Computed values

compound	symmetry	case	theory	remark	calculated band gap Eg [eV]	measured
Bi2InSbTe6	-	free-standing 2D crystal	HSE03	-	0.91	-
Mn4GaAlP4	C2/m	-	WC	-	0.00	-
MgGeN2	R3m	+0.75% biaxial strain in the (0001) plane	revPBE+D3(BJ)	-	0.27	MgGeN2 (Pna21): band gap 4.28 eV (film, optical transmittance)
GaBN2	P-62m	-	PBE0@PBE	-	4.25	-
ScB7N8	Cm	-	PBE+D3(BJ)	-	1.08	-
Hf4SSe7	P3m1	under biaxial strain of +2% in the (0001) plane, other dimensions fixed	HSE06@PBE	-	1.46	-
Ti4CN3	C2/m	+1.2% equibiaxial strain in (001)	PBEsol	-	0.00	-
WRuN	P4/nmm	under uniaxial strain of -2.4% in the [100] direction	r2SCAN	-	0.00	-
LaBaAlTiO6	F-43m	lattice fixed to that of LaPbAlTiO6	B3LYP	-	4.76	-
NbMo2	I4/mmm	-	r2SCAN	-	0.00	-
KYHf2O6	P4/mmm	-	PBE	-	3.08	-
In3P2Sb	I-4m2	4.5 GPa	PBE0	-	1.54	-
LaLuAl2O6	Pmma	under biaxial strain of -3.6% in the (010) plane, other dimensions fixed	PBE	-	4.07	-
Ga5AlAs6	P3m1	+2.4% biaxial strain in the (0001) plane	HSE06@PBE	-	0.81	-
MgHfTa2O8	C2	under uniaxial strain of -0.5% in the [001] direction	PBEsol	-	3.82	-
HfTiN2	P4/mmm	-	HSE06	-	0.00	-
cubic LaAlO3	Pm-3m	under biaxial strain of +4.5% in the (111) plane, other dimensions fixed	HSE06	-	4.52	unstrained LaAlO3 (R-3c): band gap 5.6 eV (single crystal, optical measurement)
InSbSeTe2	-	free-standing 2D crystal	r2SCAN	-	0.77	-
SiGe	P-3m1	-	B3LYP	-	1.67	Si0.5Ge0.5 (alloy, amorphous): optical gap 1.45 eV (film, hydrogenated a-Si,Ge:H, about 50 at.% Ge, glow discharge, Tauc plot)
B2 CoFe	Pm-3m	+2% biaxial strain in the (001) plane	PBE	-	0.00	unstrained CoFe (phase not stated): band gap 0 eV (metallic, no gap)
Pb2SnTiO6	P4/mmm	-	HSE06	-	3.06	-
SnSeTe	-	free-standing 2D crystal, lattice fixed to that of WSeTe	HSE06	-	0.00	-
Hf3ZrSe8	C2/m	-2.4% equibiaxial strain in (100)	PBE	-	0.00	-
Mg3S2Se	I-4m2	-	PBE+D3(BJ)	-	3.00	-
Nb3MoCo12	P4/mmm	under biaxial strain of +2% in the (001) plane, other dimensions fixed	PBE	-	0.00	-
CdSn2ZnO4	P4mm	-	rev-vdW-DF2	doubtful: the gap is so narrow that the bands may be crossed or inverted	0.09	-
B2 MgY	Pm-3m	started as Pmma	RPBE	-	0.00	-
Zr3Ti3In2C2	Pmmm	-	PBE	-	0.00	-
CdAl2GeO6	R3	+2.25% shear, axes [1-100] and [11-20]	PBEsol	-	2.45	-
Sb2Te3	Pnma	+3% equibiaxial strain in (100)	LDA	-	0.44	unstrained Sb2Te3 (layered quintuple-layer structure, R-3m): band gap 0.2 eV (scanning tunneling spectroscopy)
LiInO2	P41212	-	HSE06@PBE	-	3.20	LiInO2 (I41/amd): optical gap 4.0 eV (from a Tauc plot, at an unstated temperature, by diffuse reflectance, on a powder)
SrSn2Si2	P-3m1	lattice fixed to that of SrAl2Si2	r2SCAN	-	0.00	-